AgScSe2 in P-3m1, trigonal ((0001)-plane biaxial strain: +1.5%) was studied in GLLB-SC, where its conduction-band effective mass equals 0.81 mₑ.
NiTiSb in F-43m, cubic was studied in DFT (PBEsol) (remark: without LO-TO splitting), where its highest-frequency Γ mode without LO–TO splitting equals 227 1/cm.
Al2MgS4 in Fd-3m, cubic was studied in PET-MAD-S 1.6 (machine-learned potential), where its mean phonon thermal conductivity κ_ph at a temperature of 300 K equals 9.766 W/m·K and its κ_l,avg (300 K, no isotope scattering) equals 9.845 W/m·K.
Pb2CaP2 in P-3m1, trigonal was studied in PET-MAD-S 1.6 (machine-learned potential), where its B_0 equals 33 GPa.
Within TASK, MgNaAs in P4/nmm, tetragonal (+2% biaxial strain parallel to (001), zero out-of-plane strain) is found to have a hole effective mass (harmonic mean over directions) of 0.519 mₑ.
CuTi in P3m1, trigonal was studied in DFT (PBEsol) (remark: without LO-TO splitting), where its highest-frequency Γ mode without LO–TO splitting equals 244 1/cm.
Within DFT-LDA, L12 Pd3Lu is found to have a volume per atom of 15.7 Å³/atom. In experiments on it, the volume is 16.43 Å³/atom (diffraction).
Within PET-OMat-S (machine-learned potential), half-Heusler HfNiSn in F-43m is found to have a formation energy from the elements of -0.63 eV per atom.
NiPtAl in I4mm was studied in PET-OMat-S (machine-learned potential), where its B_0 equals 182 GPa.
cubic AlP (+2% uniaxial deformation along [001]) was studied in DFT (PBEsol), where its lowest q = 0 optical phonon frequency ν_opt (minus sign if imaginary) equals 428.9 1/cm, its mean phonon thermal conductivity κ_ph at a temperature of 300 K equals 83.93 W/m·K, its κ_lat ⊥ c at 300 K equals 83.36 W/m·K, its κ_L,c(300 K) equals 85.06 W/m·K and its κ_l,avg (300 K, no isotope scattering) equals 83.93 W/m·K. Experimentally, unstrained AlP (F-43m) has a thermal conductivity of 0.9 W/(cm K) (300 K). Experimentally, unstrained AlP (zincblende, F-43m) has a thermal conductivity of 0.9 W/(cm K), or 90 W/(m K).
Within PET-OMAD-S (machine-learned potential), TaHfC2 in P4/mmm, tetragonal is found to have a modulus of rigidity (Hill average) of 168.0 GPa, an E_VRH of 416.9 GPa, a highest zone-center phonon frequency of the computed cell of 631.6 1/cm, a mixing enthalpy with respect to Fm-3m TaC and Fm-3m HfC of -39.50 meV/atom, a Poisson's ratio (Voigt–Reuss–Hill average) of 0.240 and a longitudinal wave speed c_L in a polycrystal of 5.960 km/s. When TaHfC2 (alloy, Fm-3m) is measured, the Young's modulus is 523.8 GPa.
Within DFT (PBEsol), VTaC in P3m1, trigonal is found to have a lowest q = 0 optical phonon frequency ν_opt (minus sign if imaginary) of 183.9 1/cm, a ρ_ph(300 K) in the ab plane of 26.66 μΩ cm, a phonon contribution to the c-axis resistivity at 300 K of 22.90 μΩ cm, an electron-phonon interaction constant lambda of 0.157 and a mean free path l_e of conduction electrons at 300 K of 11.74 nm.
Within MACE-MPA-0 (machine-learned potential), GaCaSiH in P3m1, trigonal ((0001)-plane biaxial strain: -1.5%) (remark: without LO-TO splitting) is found to have a highest-frequency Γ mode without LO–TO splitting of 1167 1/cm.
Within DFT (PBE), MgZn3Se4 in Cm is found to have a formation energy from the elements of -0.84 eV per atom.
Within DFT (PBEsol), ordered Zn0.25Hg0.75S in P-43m, cubic is found to have a modulus of rigidity (Hill average) of 18.85 GPa, an E_VRH of 51.52 GPa, a highest zone-center phonon frequency of the computed cell of 291.6 1/cm, a mixing enthalpy with respect to F-43m ZnS and F-43m HgS of 11.91 meV/atom, a Poisson's ratio (Voigt–Reuss–Hill average) of 0.367 and a longitudinal wave speed c_L in a polycrystal of 3.586 km/s.
Within DFT (PBEsol), β-Sn in I41/amd, tetragonal (P = 2 GPa) is found to have a volume per atom of 26.0 Å³/atom. Measurements on Sn (I41/amd) at ambient pressure find a volume of 27.06 Å³/atom (298 K, diffraction).
hexagonal close-packed Os (P = 3 GPa) was studied in DFT (PBEsol), where its a-axis lattice constant equals 2.721 angstrom, its c-axis lattice parameter equals 4.300 angstrom, its mass density equals 22.92 g/cm³, its nearest-neighbor distance averaged over all atoms equals 2.663 angstrom, its distance from osmium to the closest atom in its first coordination shell equals 2.663 angstrom and its distance from osmium to the furthest atom in its first coordination sphere equals 2.721 angstrom. Experiment gives Os (hcp, P63/mmc) at ambient pressure a density of 22.48 g/cm³ (293 K). Experiment gives Os (hexagonal, P63/mmc) at ambient pressure a = 2.73, c = 4.32 Å.
ScBaGeH in P-6m2, hexagonal was studied in PET-MAD-S 1.6 (machine-learned potential), where its lowest q = 0 optical phonon frequency ν_opt (minus sign if imaginary) equals -134.6 1/cm.
Within EAM (force field), L12 Au3Ag in Pm-3m is found to have a volume per atom of 16.8 Å³/atom.
AlB2-type HfB2 (P = 5 GPa) was studied in DFT (PBEsol), where its lowest q = 0 optical phonon frequency ν_opt (minus sign if imaginary) equals 462.6 1/cm, its ρ_ph(300 K) in the ab plane equals 4.099 μΩ cm, its phonon contribution to the c-axis resistivity at 300 K equals 5.095 μΩ cm, its electron-phonon interaction constant lambda equals 0.118 and its mean free path l_e of conduction electrons at 300 K equals 52.31 nm. Measurements on HfB2 (P6/mmm) at ambient pressure find a resistivity of 8.8 μΩ cm (293 K). Measurements on HfB2 (hexagonal, P6/mmm) at ambient pressure find a resistivity of 8.8 μΩ cm (298 K).
Within DFT (PBEsol), NiS in P63/mmc (on the lattice of NiSe) is found to have a net magnetic moment μ of 0.00 Bohr magnetons per atom.
ordered Sn0.5Ge0.5O2 in Cmmm, orthorhombic was studied in MS2, where its conduction-band effective mass equals 0.19 mₑ.
ordered Ge0.5Si0.5C in R3m, rhombohedral ((0001)-plane biaxial strain: +1.6%) was studied in GFN1-xTB (tight binding), where its conduction-band effective mass equals 0.35 mₑ.
Within DFT (PBEsol), ordered GaP0.5Sb0.5 in P-4m2, tetragonal (remark: without LO-TO splitting) is found to have a highest-frequency Γ mode without LO–TO splitting of 321 1/cm.